CsCl-type MgAu, (110)-oriented surface, t_film = 9.2 Å | DFT-LDA | electronic density of states near the Fermi level (within about 0.2 eV) 0.313 states/eV per atom
WMoAs2I2 (space group Pm), isolated sheet, thickness of 2 layers | DFT-LDA | electronic density of states near the Fermi level (within about 0.2 eV) 0.414 states/eV per atom
OsRuB4 (space group Pmm2), (110)-oriented surface, t_film = 9.7 Å | r²SCAN | electronic density of states near the Fermi level (within about 0.2 eV) 0.299 states/eV per atom
L12 Ni3Fe | GGA-PBE | electronic density of states near the Fermi level (within about 0.2 eV) 0.727 states/eV per atom | mean carrier speed at the Fermi energy 3.348 10⁵ m/s | spin polarization ratio near the Fermi energy -59.65 % | largest atomic spin magnetic moment 2.940 μB [measured: ordered moment 2.75 μB (for Fe, neutron diffraction)]
CoCu (space group P-6m2), (11-20)-oriented surface, t_film = 4.9 Å | r²SCAN | electronic density of states near the Fermi level (within about 0.2 eV) 0.534 states/eV per atom | spin polarization ratio near the Fermi energy -36.69 % | largest atomic spin magnetic moment 2.054 μB
hcp Zn (space group P6_3/mmc) | PBE+D3(BJ) | electronic density of states near the Fermi level (within about 0.2 eV) 0.188 states/eV per atom | mean carrier speed at the Fermi energy 14.76 10⁵ m/s
AuCuSn2 (space group Imm2) | GGA-PBE | electronic density of states near the Fermi level (within about 0.2 eV) 0.306 states/eV per atom
GaSb (space group I-4m2) | GGA-PBE | electronic density of states near the Fermi level (within about 0.2 eV) 0.404 states/eV per atom | mean carrier speed at the Fermi energy 11.86 10⁵ m/s
NiAs-type SnCu, (10-10)-oriented surface, t_film = 14.2 Å | r²SCAN (remark: doubtful) | electronic density of states near the Fermi level (within about 0.2 eV) 0.346 states/eV per atom
Pt3Cu (space group Pmmm), (110)-oriented surface, t_film = 6.8 Å | WC | electronic density of states near the Fermi level (within about 0.2 eV) 1.609 states/eV per atom
ZrN (space group P6_3/mmc) | GGA-PBEsol | electronic density of states near the Fermi level (within about 0.2 eV) 0.371 states/eV per atom
YInN2 (space group P4/mmm), (110)-oriented surface, t_film = 9.6 Å | GGA-PBEsol (remark: doubtful) | electronic density of states near the Fermi level (within about 0.2 eV) 0.063 states/eV per atom